1. CsCl-type MgTl: r2SCAN K_0 41 GPa
2. CuGeSi₃As₃ (Cm): r2SCAN ΔH_f -0.03 eV/atom
3. ScTa₃C₄ (scandium tantalum carbide) (Pm-3m): r2SCAN K_0 302 GPa
4. orthorhombic beta-LiAlO₂: Boltzmann equation in r²SCAN off-diagonal share of the lattice thermal conductivity at 300 K from r2SCAN Boltzmann transport 1.58 %, max/min LTC anisotropy at 300 K (DFT-r2SCAN + BTE) 1.10, lowest directional κ_L at 300 K (r2SCAN, phonon BTE) 24.91 W/(m K), ⟨Γ/ω⟩ (phonon BTE, r2SCAN, 300 K) 0.72 %, directionally averaged lattice thermal conductivity κ_L at 300 K from the r2SCAN phonon BTE 26.01 W/(m K), average lattice thermal conductivity at 300 K for a grain size of 20 nm (r2SCAN) 8.5 W/(m K); vs lab value: LiAlO2 (P41212): thermal conductivity = 13.5 W/(m K) (300 K, experimental value quoted from Ortiz et al.)
5. intermetallic HfBi (Cmcm): r2SCAN crystallographic density D_x 13.06 g/cm³, decomposition energy (negative if stable) -10 meV atom⁻¹, E_coh per atom 4.57 eV/atom, density of states at the Fermi level 0.49 per eV per atom
6. Y3BiSb2 (Immm): r2SCAN modulus of rigidity (G) 39 GPa, elastic modulus (E) 96 GPa
7. Ba₄Mg₂B₃C₉O₁₅N₉ (P1): HSE06 ΔH_f -1.63 eV/atom
8. ZnAlPSe (R3m): r²SCAN+rVV10 K_0 79 GPa
9. ZnWN₂ (zinc tungsten nitride) (R3m): HSE06 volume per atom 10.5 Å^3/atom
10. LaIn₃S₆ (lanthanum indium sulfide) (P2₁/m): HSE06 volume per atom 22.5 Å^3/atom
11. LiAl₂F₇ (lithium aluminum fluoride) (C2/c): DD-RSH-CAM computed energy gap 14.84 eV
12. LiTlS (lithium thallium sulfide) (P4/nmm): r2SCAN ΔH_f -0.94 eV/atom